Within DSH, delafossite CuScO2 (R-3m) is found to have a median of the optical transition energies of 8.827 eV.
Within MACE-MPA-0 (machine-learned potential), TaCr2 (#227) is found to have a ΔHf of -0.13 eV atom⁻¹. In the lab, TaCr2 (Fd-3m) shows a formation enthalpy of -27 kJ/mol (at 298 K, from earlier thermochemical measurements).